Simulation summary

crystal & symmetry & case & observed & functional & remark & calculated energy gap [eV] \\
\hline
trigonal CsAu$_{3}$S$_{2}$ & P$\bar{3}$m1 & - & - & HSE06@PBE & - & 2.40 \\
wurtzite SiGe & P63mc & - & Si0.5Ge0.5 (alloy, amorphous): optical gap = 1.43 eV (film, hydrogenated a-Si,Ge:H, about 50 at.% Ge, magnetron sputtered, Tauc plot) & GW (G₀W₀@PBE) & - & 0.86 \\
Sc4O3S3 & P2/m & at 4 GPa & - & LDA & - & 0.00 \\
GaAlPSb & R3m & -1% biaxial strain in the (0001) plane & - & GGA-PBEsol & - & 0.21 \\
trigonal Na$_{2}$CuCl$_{3}$ & P$\bar{3}$m1 & - & - & HSE06+D3(BJ) & - & 3.66 \\
cubic CaF$_{2}$ (calcium fluoride) & Fm$\bar{3}$m & - & band gap = 12.6 eV & HSEsol & - & 9.38 \\
trigonal PbCdSSe & P3m1 & uniaxial strain ∥ [11$\bar{2}$0]: +0.5% & - & HSE06@PBE & - & 1.04 \\
trigonal magnesium arsenide & - & - & Mg3As2 (cubic, Ia-3): band gap = 2.6 eV & HSEsol & - & 1.49 \\
Cd6SSe5 & P3m1 & +1.12% shear strain between [0001] and [11-20] & - & HSE06@PBE & - & 1.33 \\
trigonal HfSnS$_{4}$ & P$\bar{3}$m1 & - & - & GW (G₀W₀@LDA) & - & 1.78 \\
sulvanite-type copper tantalum sulfide & P$\bar{4}$3m & - & band gap = 2.75 eV (powder, optical measurement) & HSE & - & 3.04 \\
tetragonal HfZrSiGeO$_{8}$ & I$\bar{4}$m2 & +2.4% equibiaxial strain in (001) & - & HSE06@PBE & - & 6.44 \\
trigonal Al$_{3}$P$_{2}$As & P3m1 & - & - & PBE+D3 & - & 1.34 \\
h-boron nitride & P6$_{3}$/mmc & uniaxial strain ∥ [1$\bar{1}$00]: -2.4% & unstrained BN (hexagonal, P63/mmc): band gap = 6.5 eV (approximate value) & HSE06@PBE & doubtful: the cells may differ in a second way, such as a distortion that only some of them made, so their differences needn't come from the stated change & 4.84 \\
W$_{2}$MoS$_{6}$ & - & two-dimensional crystal & - & GLLB-SC & - & 2.51 \\
W$_{2}$SSe$_{3}$ & - & two-dimensional crystal, +1.6% in-plane uniaxial strain perpendicular to the shortest lattice vector & - & GGA-PBEsol & - & 1.63 \\
1T-HfSe2 & P-3m1 & - & band gap = 1.13 eV (1T octahedral layered) & rev-vdW-DF2 & - & 0.49 \\
monoclinic AuAgTe$_{4}$ & P2/c & - & band gap = 0 eV (metallic, no gap) & HSE03 & - & 0.00 \\
tetragonal BVO$_{4}$ & I$\bar{4}$ & - & - & GW (G₀W₀@PBEsol) & - & 5.31 \\
Hf3SnO8 & Amm2 & - & - & PBE0 & - & 5.35 \\
hexagonal InGaS$_{2}$ & P$\bar{6}$m2 & at the lattice parameters of InGaSe$_{2}$ & - & HSE03 & - & 1.19 \\
beta-tin nitride & - & uniaxial [0001] strain of +3%, laterally clamped & unstrained Sn3N4 (Fd-3m): band gap = 1.6 eV (powder, soft X-ray absorption and emission spectroscopy) & GGA-PBE & - & 0.00 \\
Si2P2O & Cmc21 & -2% biaxial strain in the (001) plane & - & PBE+D4 & doubtful: the k-points may have missed a band edge, or a crossing of bands & 1.01 \\
PbBiO2Cl & Cmcm & - & optical gap = 2.45 eV (at an unstated temperature, by diffuse reflectance, on a powder) & BLYP & - & 2.28 \\
MgCdTe2 & I-42d & - & - & HSE06@PBE & - & 2.15 \\
trigonal Ge$_{2}$As$_{2}$Te$_{5}$ & P$\bar{3}$m1 & - & - & GGA-PBE & - & 0.29 \\
trigonal AgInPCl & P3m1 & +3% equibiaxial strain in (10$\bar{1}$0) & - & HSE06@PBE & - & 1.25 \\
trigonal Cd$_{4}$S$_{2}$SeTe & P3m1 & ordered, space group P3m1, 30% unlike pairs & - & r2SCAN+D3(BJ) & - & 0.26 \\
alpha-quartz SiO2 & P3221 & - & optical gap = 9.65 eV (low-loss EELS onset) & optB88-vdW & - & 5.53 \\
B20 iron monosilicide & - & uniaxial strain ∥ [111]: +0.8% & unstrained FeSi (P213): band gap = 0.06 eV (electrical transport) & GGA-PBE & - & 0.15 \\
hexagonal BaTaS$_{3}$ & P6$_{3}$/mmc & at the lattice parameters of BaTiS$_{3}$ & - & r2SCAN+D3(BJ)-ATM & - & 0.00 \\
ZnTe (zinc telluride) & - & biaxially strained by -3% in the (110) plane, cell otherwise fixed & unstrained ZnTe (F-43m): band gap = 2.26 eV & PBE0@PBE & - & 2.83 \\